At the PET-OMat-S+D3(BJ) (machine-learned potential) level, 1T-HfSe2 (P-3m1) (at 1 GPa) shows a wavenumber of the lowest-lying optical phonon at the Brillouin zone centre (negative if imaginary) of 91.36 1/cm.
According to SevenNet-0+D3(BJ) (machine-learned potential), hexagonal BaTiS3 (P63/mmc) (-1% uniaxial strain along [1-100]) has a mean atomic volume of 22 Å³ per atom. As measured, unstrained BaTiS3 (P63/mmc) has a volume of 22.92 Å³/atom (diffraction).
According to DFT-r2SCAN, zincblende SiGe (F-43m) (+0.5% (001) biaxial strain) (remark: without LO-TO splitting) has a maximum zone-center phonon frequency (no LO-TO splitting) of 412 1/cm. In the lab, Si0.5Ge0.5 (diamond-type random alloy, Fd-3m) shows a highest zone-centre phonon of 490 cm⁻¹ (film, 300 K, Raman scattering).
According to DFT (LDA), NiTe (nickel(II) telluride) (P63/mmc) (with the lattice vectors of TiTe) has a highest spin moment of any atom of 0.000 μ_B.
According to GFN1-xTB (tight binding), GeSi3 (R3m) (+1.5% (0001) biaxial strain, out-of-plane dimension fixed) has a strain energy of 5.882 meV per atom and a mean in-plane normal stress in the tension-positive convention of 2.666 GPa.
At the PET-OMAD-S (machine-learned potential) level, LiMgP (Pnma) shows a wavenumber of the lowest-lying optical phonon at the Brillouin zone centre (negative if imaginary) of 133.4 1/cm.
At the DFT-PBEsol level, barium-I shows a mean atomic volume of 59 Å³ per atom. Measurements on it find a volume of 62.50 Å³/atom (5 K, diffraction).
At the DFT (LDA) level, HfTi2 (C2/m) (under uniaxial strain of +2.4% in the [001] direction) shows an electronic density of states near the Fermi level (within about 0.2 eV) of 1.168 states/eV per atom.
At the PET-OMAD-S (machine-learned potential) level, Cs2Ca2Cl5Br (Cmmm) shows an isotropic shear modulus μ (Hill approximation) of 13.89 GPa and a Young's modulus E in the Hill approximation of 35.26 GPa.
At the PBE+D3(BJ) level, CdSn2ZnO4 (P4mm) shows a calculated direct band gap of 0.653 eV.
At the DFT-PBEsol level, HfSiC2 (P63mc) (+1.5% (10-10) biaxial strain, out-of-plane dimension fixed) shows a strain energy of 7.098 meV per atom and a mean in-plane normal stress in the tension-positive convention of 5.750 GPa.
According to r2SCAN+D3(BJ), GeS2 (Ibam) (+2.4% biaxial strain in the (001) plane) has a mean atomic volume of 27 Å³ per atom. In the lab, unstrained GeS2 (I-42d) shows a volume of 22.88 Å³/atom (diffraction).